DFT results

InAl5Se4S2, ultrathin sheet
functional: r2SCAN
mean distance to the nearest neighbour: 2.399 Å
height between the outermost atoms: 5.004 Å
lattice constant a: 3.740 Å
lattice constant b: 19.46 Å
mean distance from In to its 4 nearest neighbours: 2.572 Å
mean distance from Al to its 4 nearest neighbours: 2.466 Å

Ni2LaAs2(100) slab (space group P4/nmm), film thickness 6.3 Å
functional: PBEsol
mean distance to the nearest neighbour: 2.472 Å
distance between the film's outermost nuclei: 4.714 Å
shortest distance between two atoms: 2.287 Å

niobium monophosphide(110) slab (space group I41md), film thickness 14.2 Å
functional: HSE03
remark: doubtful: the step to a band edge, which was taken from another method's bands, may not hold here
electron affinity: 3.74 eV

Pb2SeTe (space group R-3m), (11-20) surface, 9.0 Å film
functional: PBE
ionization potential: 4.78 eV

wurtzite ZnTe (space group P63mc), (10-10) surface, 11.1 Å film
functional: HSE06@PBE
calculated band gap: 2.56 eV
measured: ZnTe (P63mc): band gap 2.3 eV (nanostructure, micro-photoluminescence of single nanowires at room temperature)

Al2NP(11-20) slab (space group R3m), film thickness 6.9 Å
functional: PBEsol
electron affinity: 3.96 eV

Li4Sc2TaNbS8 (space group C2/m)
functional: WC
density of states within about 0.4 eV of the Fermi level: 0.360 states/eV per atom

Sn3SiS8, neutral silicon-on-tin antisite (site 1 of 2) in a sheet, relative to the pure elements, supercell of 24 atoms
functional: rev-vdW-DF2
remark: doubtful: it includes the strain energy of another functional's geometry
defect formation energy: -0.76 eV

cubic BZO (space group Pm-3m), tin substituting for zirconium, sublattice concentration 1/8
functional: HSE06@PBE
calculated widest gap near the Fermi level: 5.171 eV
calculated gap between filled and empty levels: 5.171 eV
measured: undoped BaZrO3 (perovskite, Pm-3m): band gap 5.0 eV (powder, optical spectroscopy)

InScY2N4(11-20) slab (space group R-3m), film thickness 8.3 Å
functional: r2SCAN+SOC
remark: doubtful: it includes the strain energy of another functional's geometry
surface energy: 2.34 J/m²

hafnium dioxide(100) slab (space group P42/nmc), film thickness 7.2 Å
functional: r2SCAN
ionization potential: 6.15 eV

TaHf7C5 (space group Cm)
functional: PBEsol
energy of formation: -0.81 eV per atom

MgMnMo2N4 (space group P-3m1), Cd substituting for Mg, 1 in 4
functional: PBEsol
lattice constant a: 2.869 Å
lattice constant c: 10.71 Å
mean distance from the doped site to its 6 nearest neighbours: 2.278 Å
change in volume per atom: 1.947 %

Sn2GeSi (space group P3m1), boron substituting for silicon (next to 1 Ge and 3 Sn), sublattice concentration 1/8
functional: r2SCAN
lattice constant a: 4.216 Å
lattice constant c: 14.14 Å
mean distance from the doped site to its 4 nearest neighbours: 2.298 Å
change in volume per atom: -2.840 %

cotunnite-type thorium(IV) sulfide(001) slab, film thickness 12.8 Å
functional: r2SCAN+D3(BJ)
ionization potential: 5.36 eV

cubic double perovskite barium yttrium niobate(110) slab, film thickness 6.0 Å
functional: PBE
ionization potential: 4.97 eV